Task: estimate the DFT-PBE result for lithium aluminum selenide in Cm, No. 8.
Answer: volume per atom 23.8 Å³/atom

Task: estimate the DFT-PBEsol result for K2SnO3 in Pnma.
Answer: volume per atom 17.4 Å³/atom
In the lab, it shows a volume of 17.66 Å³/atom (diffraction).

Q: What does DFT-PBEsol give for In3AlN4 in P3m1, No. 156?
A: The volume per atom is 14.1 Å³/atom.

Task: estimate the PET-OMat-S+D3(BJ) (machine-learned potential) result for In4Sb3As in P-43m, No. 215.
Answer: volume per atom 33.4 Å³/atom

Q: What does revPBE+D3(BJ) give for CaCuP in P63/mmc, No. 194?
A: The volume per atom is 17.4 Å³/atom.

Task: estimate the SevenNet-0 (machine-learned potential) result for HfZrSi2O8 in I-4m2, No. 119.
Answer: volume per atom 11.2 Å³/atom

Q: What does DFT-r2SCAN give for Al6P2SbAs3 in Cm, No. 8?
A: The volume per atom is 23.0 Å³/atom.

Task: estimate the DFT-PBEsol result for YIn2AlO6 in R3, No. 146.
Answer: volume per atom 12.0 Å³/atom

Task: estimate the SevenNet-l3i5+D3(BJ) (machine-learned potential) result for Cs2SnBrClI4 in I4mm, No. 107.
Answer: volume per atom 40.4 Å³/atom

Q: What does MACE-MPA-0 (machine-learned potential) give for BaSrO2 in P4/mmm, No. 123?
A: The volume per atom is 19.8 Å³/atom.

Task: estimate the PET-OMat-S (machine-learned potential) result for GeSi4C in Imm2.
Answer: volume per atom 17.3 Å³/atom

Q: What does GFN1-xTB (tight binding) give for Si4SnGe3 in Pm, No. 6?
A: The volume per atom is 23.9 Å³/atom.

Q: What does DFT-r2SCAN give for hcp cobalt?
A: The volume per atom is 10.6 Å³/atom.
When Co (P63/mmc) is measured, the volume is 11.08 Å³/atom (diffraction).

Q: What does DFT-PBE give for Au in Fm-3m?
A: The volume per atom is 18.2 Å³/atom.
In the lab, Au (Fm-3m) shows a volume of 16.88 Å³/atom (293 K, diffraction).

Task: estimate the DFT-PBEsol result for Ti2Mo2CN3 in Imm2, No. 44.
Answer: volume per atom 9.8 Å³/atom

Task: estimate the DFT (LDA) result for YGaO3 in R3c, No. 161.
Answer: volume per atom 11.0 Å³/atom

Task: estimate the DFT-PBEsol result for ZrScAg3Hg3 in Pm.
Answer: volume per atom 19.2 Å³/atom

Task: estimate the DFT-PBE result for Si3GeSn2 in Imm2, No. 44.
Answer: volume per atom 25.9 Å³/atom

Q: What does r2SCAN+D3(BJ) give for BaBiO2Cl in Cmcm, No. 63?
A: The volume per atom is 21.6 Å³/atom.

Q: What does MACE-MPA-0 (machine-learned potential) give for orthorhombic MgGeN2 in Pna21?
A: The volume per atom is 12.2 Å³/atom.

Q: What does PET-OMAD-S+D3(BJ) (machine-learned potential) give for wurtzite InAs in P63mc?
A: The volume per atom is 27.4 Å³/atom.
When InAs (F-43m) is measured, the volume is 27.79 Å³/atom (diffraction).

Q: What does DFT (LDA) give for InAlN2 in Pmn21, No. 31?
A: The volume per atom is 12.5 Å³/atom.

Task: estimate the DFT (LDA) result for Hf3MoN4 in Pmn21, No. 31.
Answer: volume per atom 11.0 Å³/atom

Task: estimate the AM05 result for Bi4P4TeS5 in P2/m, No. 10.
Answer: volume per atom 24.8 Å³/atom

Q: What does DFT-r2SCAN give for NaLiH2 in P4/mmm, No. 123?
A: The volume per atom is 11.2 Å³/atom.

Task: estimate the SevenNet-0 (machine-learned potential) result for beta-Sn in I41/amd.
Answer: volume per atom 28.8 Å³/atom
Experimentally, Sn (I41/amd) has a volume of 27.05 Å³/atom (diffraction).

Q: What does DFT-PBEsol give for Ta4Fe4BiSb3 in P-43m, No. 215?
A: The volume per atom is 17.3 Å³/atom.

Task: estimate the PET-OMat-S+D3(BJ) (machine-learned potential) result for In2SeS in P-3m1, No. 164.
Answer: volume per atom 27.9 Å³/atom

Task: estimate the DFT-PBEsol result for Ge2SbAuTe5 in P3m1.
Answer: volume per atom 26.4 Å³/atom

Q: What does DFT-PBE give for Sr2ZrTiO6 in P4/mmm?
A: The volume per atom is 13.4 Å³/atom.

Task: estimate the DFT-PBE result for Al8SbAs5Bi2 in I-42m.
Answer: volume per atom 26.5 Å³/atom

Task: estimate the PET-MAD-S 1.6 (machine-learned potential) result for HfZrC2 in R-3m.
Answer: volume per atom 12.8 Å³/atom